rSCAN predicts that Ag2Au (Immm) has an E_form of -0.06 eV per atom.

HISS gives Co2FeAl (Fm-3m) (-3% biaxial strain in the (001) plane) a mean atomic volume of 11.2 A^3/atom.

HSE06 gives Cd4HgS4Se (R3m) a lattice constant a of 4.203 Å, a c-axis lattice parameter of 51.49 Å, a ρ of 5.423 g/cm³ and an average nearest-neighbor distance ⟨d_NN⟩ of 2.560 Å.

HSE06 gives Cs2NaFeCl6 double perovskite (Fm-3m) (+2.25% shear strain between [001] and [110]) an average nearest-neighbor distance ⟨d_NN⟩ of 2.696 Å, a minimum first-shell distance around Cs of 3.663 Å and a maximum first-shell bond length around cesium of 3.740 Å.

PBEsol gives BaYNO (P4/mmm) an E_form of -1.84 eV per atom.

r²SCAN predicts that In2BiSbS6 (Pmn2_1) has a theoretical lowest direct bandgap of 1.900 eV.

r²SCAN gives Ba2SeF2 (I4/mmm) a theoretical lowest direct bandgap of 3.224 eV.

r2SCAN+D3(BJ) predicts that NbTe2Br2 (P-1) (+1.5% biaxial strain in the (001) plane) (remark: without LO-TO splitting) has an ω_max(Γ) of 265 cm-1.

r²SCAN predicts that Na4Ag2Br3Cl3 (Amm2) has an E_form of -1.52 eV per atom.

HSE06 predicts that LaScAs (P4/nmm) has an average DOS within approximately ±0.2 eV of the Fermi level of 0.772 states/eV per atom, a G_VRH of 45.43 GPa, a Hill Young's modulus E_H of 112.6 GPa, a C11 of 120.8 GPa, a C12 of 60.60 GPa and a C13 of 35.88 GPa.

r²SCAN gives LuGaB2O6 (R-3) an E_form of -2.86 eV per atom.

Experimentally, SrTaF7 (P21/m) has a = 4.875, b = 7.196, c = 6.722 Å (cell quoted from ICSD 417254, on the paper's own axes). r²SCAN gives SrTaF7 (P2_1/m) a lattice constant a of 4.874 Å, a lattice constant b of 7.218 Å, a c-axis lattice parameter of 6.718 Å, a ρ of 5.658 g/cm³, an average nearest-neighbor distance ⟨d_NN⟩ of 2.013 Å and a β (conventional cell) of 94.30 °.

Experimentally, WN (hexagonal, P-6m2) has a density of 15940 kg/m³. r²SCAN gives WN (tungsten mononitride) (Cm) a lattice constant a of 7.155 Å, a lattice constant b of 2.913 Å, a c-axis lattice parameter of 4.268 Å, a ρ of 15.09 g/cm³, an average nearest-neighbor distance ⟨d_NN⟩ of 2.085 Å and a β (conventional cell) of 101.8 °.

PBEsol+D3(BJ) gives CaMgAsCl (R-3m) (remark: doubtful: it relaxed to a cell whose proportions differ from the given one's by over 8%) an E_form of -1.63 eV per atom.

When Sn3O4 (P21/c) is measured, the band gap is 2.46 eV (powder, nanostructure, UV-vis diffuse reflectance). r2SCAN+rVV10 gives Sn3O4 (tritin tetraoxide) (P2_1/c) (+3.6% biaxial strain in the (100) plane, other dimensions held) a theoretical band gap of 2.43 eV.

PBEsol predicts that Sr2Hf3O8 (C2/m) has a mean atomic volume of 14.9 A^3/atom.

vdW-DF-C09 predicts that Hg2SnGeP4 (I-4) has a mean atomic volume of 23.9 A^3/atom.

LDA gives TaNb2 (Cmmm) a theoretical band gap of 0.00 eV.

LDA gives CsYIn2Br6 (R3) (remark: doubtful: it relaxed to a cell whose proportions differ from the given one's by over 8%) a harmonic average of the effective mass of holes over crystal directions of 1.185 m₀.

r²SCAN gives CrIr3 (Pm-3m) (+2% uniaxial strain along [111]) an average DOS within approximately ±0.2 eV of the Fermi level of 0.677 states/eV per atom, an average electron speed at the Fermi level of 5.852 10⁵ m/s, a degree of spin polarisation around E_F of 40.69 %, a largest atomic spin magnetic moment of 2.461 μ_B, an E(ε) − E(0) of 10.35 meV atom⁻¹ and a tension-positive uniaxial stress of 11.74 GPa.

r²SCAN predicts that BaMo2O4 (Cmcm) has an E_form of -2.03 eV per atom.

HISS predicts that WRh2 (Immm) has a mean atomic volume of 14.0 A^3/atom.

HSE06 predicts that MoP (molybdenum monophosphide) (P-6m2) (-3% biaxial strain in the (11-20) plane) has an average DOS within approximately ±0.2 eV of the Fermi level of 0.303 states/eV per atom, an average electron speed at the Fermi level of 7.566 10⁵ m/s, an E(ε) − E(0) of 43.95 meV atom⁻¹ and an average in-plane normal stress (+ tensile, − compressive) of -16.81 GPa.

PET-OMAD-S (machine-learned potential) gives Pt2AuCu5 (I4/mmm) an E_form of -0.10 eV per atom.